Computed values

When Sr2Zn2GeSn (P-6m2, No. 187) is calculated with PET-OMat-S (machine-learned potential), the volume is 27.0 Å³/atom.
We ran PBEsol on Sc2Ge2Te7 (C2/m, No. 12) and found that its formation energy is -0.34 eV/atom.
We ran r2SCAN on Ba2SrCaTe4 (P2/m, No. 10) and found that its transverse speed of sound in a polycrystal is 2.057 km/s and its elastic Debye temperature is 199.7 K.
We ran RPA@PBEsol on FeNiAl2 (P4/mmm, No. 123) (remark: doubtful: it includes the strain energy of another functional's geometry) and found that its formation energy is -0.45 eV/atom. Measurements on AlFe0.5Ni0.5 (alloy, Pm-3m) find a formation enthalpy of -89 kJ/mol (high-temperature direct synthesis calorimetry).
When Ba2Sr2Se3Te (Pmmm, No. 47) (biaxially strained by -2% in the (001) plane) is calculated with sX-LDA, the computed band gap is 2.07 eV.
We ran MACE-MPA-0 (machine-learned potential) on CrNi3 (P6_3/mmc, No. 194) (remark: not the ground state) and found that its shear modulus (Hill average) is 100.3 GPa, its Young's modulus (Hill average) is 256.5 GPa, its elastic constant C11 is 354.1 GPa, its elastic constant C12 is 136.3 GPa, its elastic constant C13 is 99.85 GPa and its elastic constant C33 is 358.1 GPa.
We ran SevenNet-0 (machine-learned potential) on W2Mo4AlGa (P-1) (P-1 order) and found that its transverse speed of sound in a polycrystal is 2.784 km/s and its elastic Debye temperature is 373.5 K.
When CuSiO3 (Pmma, No. 51) is calculated with AM05+SOC (remark: not the ground state), the largest spin moment on one atom is 0.626 μB and the largest orbital moment on one atom, in size is 0.069 μB.
When MnFe2Pd2Ni7 (Pmm2) is calculated with PBEsol, the computed band gap is 0.00 eV.
When Pb3CdTe4 (Amm2, No. 38) is calculated with rev-vdW-DF2, the mean electron effective mass is 0.37 m_e.
We ran r2SCAN on CoNi2In (I-4m2, No. 119) and found that its density is 9.378 g/cm³, its mean distance to the nearest neighbour is 2.619 Å, its lattice constant a is 3.704 Å, its lattice constant c is 7.513 Å and its mean distance from the Co site to its 12 nearest neighbours is 2.632 Å.
When Ni5FeCo4 (P4/mmm, No. 123) (using the Mn5FeCo4 cell parameters) is calculated with r2SCAN, the density of states within about 0.2 eV of the Fermi level is 1.090 states/eV per atom, the spin polarisation near the Fermi level is -73.57 %, the elastic constant C11 is 146.2 GPa, the elastic constant C12 is 153.5 GPa, the elastic constant C13 is 150.9 GPa and the elastic constant C33 is 160.0 GPa.